DFT results

| crystal | symmetry | case | theory | volume [Å³ per atom] | measured |
|---|---|---|---|---|---|
| Ba2NI | R-3m | - | DFT (PBE) | 32.3 | - |
| ReO2 | P21/c | no spin | r2SCAN meta-GGA | 10.5 | ReO2 (Pbcn): volume 10.41 Å³/atom (diffraction) |
| CuV2S4 | Fd-3m | - | r2SCAN meta-GGA | 17.1 | - |
| Ta2VB4C | R-3m, rhombohedral | - | r2SCAN meta-GGA | 9.1 | - |
| TiFeNiPt | P4/mmm, tetragonal | - | DFT-LDA | 12.2 | - |
| Ti2Co2SnSb | I-42d, tetragonal | - | DFT (PBE) | 17.3 | - |
| Cs2SiF6 | Fm-3m, cubic | - | r²SCAN+rVV10 | 18.8 | volume 19.52 Å³/atom (diffraction) |
| Tl2BiF5 | P21/m, monoclinic | - | r2SCAN meta-GGA | 18.8 | - |